Calculated properties

Al18 Ta4 Ti1 W1 in Cmmm, no. 65, neutral Va_{Al} center (next to 8 Al and 4 Ta), calculated in a cell of 48 atoms
functional: PBEsol
mean outward relaxation of the nearest neighbours around the defect: -0.059 Å
displacement d_max of the most displaced host atom: 0.143 Å

NiAs-type CrSb in P63/mmc, (11-20) surface, 6.0 Å film
functional: PBE
surface energy γ: 1.07 J/m2

C1 Ge3 Si4 in P-43m, no. 215
functional: GFN1-xTB (tight binding)
density of states N(E) averaged over approximately E_F ± 0.4 eV: 0.160 states/eV per atom

Cd1 O2 Zn1 in P-4m2, no. 115, neutral Zn_{Cd} center, biaxial ε_∥ = -2.4%, (001) plane in the ordered lattice's basis, cell size 32 atoms, μ_i at pure-element values
functional: MACE-MPA-0 (machine-learned potential)
defect formation enthalpy ΔH_f: -0.86 eV

CoPtNi in Imm2, (100) surface, 5.3 Å film
functional: PBE
density of states N(E) averaged over approximately E_F ± 0.2 eV: 1.278 states/eV per atom
spin polarization near E_F: -75.69 %
largest atomic spin magnetic moment: 2.067 μ_B

Al2O3 in R3m, neutral Al vacancy (5-fold site), 35-atom cell
functional: r2SCAN
total magnetic moment per cell: 3 μ_B
largest atomic spin magnetic moment: 0.520 μ_B

Fe4 S5 Te3 in R3, no. 146
functional: PET-OMat-S (machine-learned potential)
Hill-averaged shear modulus G_H: 87.70 GPa
Young's modulus E in the Hill approximation: 214.1 GPa
highest Gamma-point phonon wavenumber of the calculated cell: 369.8 cm⁻¹
mixing energy relative to FeTe2 and FeS2 in the Pa-3 structure: 99.83 meV atom⁻¹
ν_VRH: 0.221
polycrystalline P-wave velocity: 6.042 km s⁻¹

Cr2 Ge1 Si1 Te6 in R3, no. 146, Sn_{Cr} center (site 1 of 2), substitution level 1/6
functional: PBEsol
remark: doubtful: the moment doesn't fit the electron count, so bands are partly filled on this k-mesh
total magnetic moment per cell: 14.75 μ_B
largest atomic spin magnetic moment: 3.631 μ_B

corundum-type In2O3 in R-3c, (10-11) surface, 9.2 Å film
functional: PBE0@PBE
theoretical minimum direct energy gap: 2.938 eV
measured: bulk In2O3 (bixbyite, Ia-3): band gap = 2.9 eV

TiMoSSe3 in P3m1, neutral Se-on-Mo antisite, 24-atom cell, from the pure elements
functional: LDA
remark: doubtful: it includes the strain energy of another functional's geometry
defect formation enthalpy ΔH_f: 5.05 eV

Au1 Ga2, (111)-oriented film, thickness ≈ 7 Å
functional: PBE
work function: 4.06 eV

Br3 Ga1 In3 in Pm-3m, no. 221, Al_{Ga} center, substitution level 1/4
functional: PBE
substitution energy: 0.36 eV

α-Si3N4, C_{N} center (site 2 of 4), substitution level 1/16
functional: PBE
unit-cell edge length a: 7.923 Å
lattice parameter c: 5.615 Å
mean dopant–neighbour distance over the 3 closest atoms: 1.825 Å
ΔV_atom/V_atom: 1.129 %

TaPO5 in C2/m
functional: MS2
remark: doubtful: it includes the strain energy of another functional's geometry
formation energy per atom: -2.56 eV atom⁻¹

C1 Hf1 N1 Nb1 in R3m, no. 160
functional: LDA
mean atomic volume: 11.1 Å³ per atom

Hf2 S3 Se5 Zr2, 2D sheet
functional: PBEsol
formation energy per atom: -1.41 eV atom⁻¹

Cd1 Hf4 Pt1, (100)-oriented film, thickness ≈ 12 Å, indexed as {001} in the underlying tetragonal cell, Zr substituted for the outermost Hf
functional: PBE
work function: 3.97 eV

wurtzite SiC, (10-10) surface plane, 13.3 Å slab, dangling bonds saturated with H
functional: PBE
valence band maximum below the vacuum level: 4.97 eV

PbFCl-type BaFBr, neutral Va_{F} center, calculated in a cell of 24 atoms
functional: PBEsol
theoretical widest gap in the density of states around E_F: 3.599 eV
theoretical E_LUMO − E_HOMO: 0.490 eV
measured: undoped BaFBr (P4/nmm): band gap = 8.3 eV (excitation spectrum threshold)

α-Ta2C, (10-10) surface plane, d_slab = 13.4 Å
functional: PBEsol
work function: 3.72 eV

Co, (001)-oriented film, ~12 Å thick, outermost Co replaced by Ni
functional: PBE
density of states N(E) averaged over approximately E_F ± 0.2 eV: 1.267 states/eV per atom
spin polarization near E_F: -75.00 %
largest atomic spin magnetic moment: 1.768 μ_B

Ta3WMo2 in Amm2, neutral Ta-on-Mo antisite (8-fold site), 24-atom cell
functional: r²SCAN+SOC
density of states N(E) averaged over approximately E_F ± 0.4 eV: 0.717 states/eV per atom

C2 Pb1 Si1 in P3m1, no. 156, neutral Va_{C} center (site 4 of 6), pure-element reservoirs, 36-atom supercell
functional: r2SCAN
remark: doubtful: it includes the strain energy of another functional's geometry
defect formation enthalpy ΔH_f: 3.41 eV

C15 ZrZn2
functional: PBE
mean atomic volume: 16.9 Å³ per atom
measured: volume = 16.86 Å³/atom (diffraction)

Si3 Sn1 in Pmn21, no. 31, (100) surface plane, 4.0 Å slab, dangling bonds saturated with H
functional: WC
E_vac − E_CBM: 3.03 eV

Y2CH2 in P-3m1, (11-20) surface, 3.6 Å film
functional: PBEsol
height difference between the highest and lowest nuclei in the film: 1.883 Å
shortest interatomic distance: 2.133 Å

cubic diamond (C), (111) surface plane, 12.3 Å slab, dangling bonds saturated with H
functional: HSE06
valence band maximum below the vacuum level: 4.17 eV

GaAlAsN in Cm
functional: PET-OMAD-S (machine-learned potential)
mixing energy relative to GaAlN2 and GaAlAs2 in the P3m1 structure: 158.7 meV atom⁻¹

Hf1 Se4 Sn1 in C2/m, no. 12, 2D sheet, 1-layer-thick film
functional: LDA
density of states N(E) averaged over approximately E_F ± 0.2 eV: 0.219 states/eV per atom

Be3 Cu1 in C2/m, no. 12, neutral Va_{Be} center (site 1 of 3), calculated in a cell of 24 atoms
functional: PBE+D3(BJ)
density of states N(E) averaged over approximately E_F ± 0.4 eV: 0.165 states/eV per atom

lacunar spinel GaTa4Se8
functional: PBEsol
unit-cell edge length a: 10.34 Å
calculated density: 8.554 g/cm3
average nearest-neighbour interatomic distance: 2.493 Å
shortest interatomic distance: 2.441 Å
measured: a = 10.385 Å (cubic lacunar spinel, polycrystal, 298 K, X-ray diffraction)

Nb3Te4 in P63/m, (0001) surface, 5.4 Å film
functional: PBEsol
density of states N(E) averaged over approximately E_F ± 0.2 eV: 0.641 states/eV per atom